GdLaRu4Si4 in Cmmm, (010) biaxial strain, ε = +1% / MACE-MPA-0 (machine-learned potential) / strain energy 2.983 meV/atom / average in-plane stress (tensile positive) 2.716 GPa
half-Heusler ScPtSb in F-43m / r2SCAN meta-GGA / lowest zone-centre optic mode frequency (negative when imaginary) 153.7 cm^-1
Sn6SSe3Te2 in C2/m, at the lattice parameters of Ge6SSe3Te2 / r2SCAN meta-GGA / DOS within ~0.4 eV of E_F 0.147 states/eV per atom
MgSiP2O8 in Amm2 / MACE-MPA-0+D3(BJ) (machine-learned potential) / volume 10.2 A^3/atom
indium(II) sulfide in R3m / SevenNet-0+D3(BJ) (machine-learned potential) / polycrystalline shear modulus in the Voigt-Reuss-Hill approximation 16.10 GPa / Young's modulus E in the Hill approximation 42.05 GPa / elastic constant C11 85.74 GPa / elastic constant C12 35.87 GPa / elastic constant C13 14.78 GPa / elastic constant C33 46.08 GPa
MgFeClBr3, two-dimensional structure, uniaxial strain of +4% in the sheet plane, transverse to the shortest primitive vector / r2SCAN meta-GGA / maximum local spin moment 3.568 μB
MnZnS2 in Cm, (001) biaxial strain, ε = -0.5% / HSE06 hybrid DFT / maximum local spin moment 4.195 μB
ZrMoS4 in P2/m / rev-vdW-DF2 / DOS within ~0.2 eV of E_F 0.618 states/eV per atom
MoCoCu2 in Amm2, +3% uniaxial strain along [100], other dimensions held / GGA-PBE / magnetic moment 0.12 Bohr magnetons per atom
B1 strontium monosulfide / GGA-PBEsol / static dielectric constant κ 11.4; vs experiment: static permittivity 9.4
Al2PAs in Ima2 / GGA-PBEsol / E_form -0.50 eV atom⁻¹
NbReS3Se, two-dimensional structure / GGA-PBEsol / calculated lowest direct bandgap 1.373 eV
La2YTi3O9 in P-3m1, at 4 GPa / GGA-PBE / relative change in volume ΔV/V_0 -2.078 %
Pb2NbTiO6 in I4mm / DFT-LDA (remark: doubtful) / calculated band gap E_g 0.00 eV
LiAlPCl in R3m / DFT-LDA / density ρ 1.975 g/cc / mean NN distance 2.282 Å / unit-cell parameter a 4.059 Å / c 17.74 Å / mean bond length between the Cl site and its 4 nearest neighbours 2.560 Å
CdMnTe2 in P3m1 / HSE03 (remark: not the ground state) / calculated band gap E_g 1.50 eV; vs experiment: CdMnTe2 (alloy, F-43m): band gap 2.1 eV (293 K, optical absorption edge)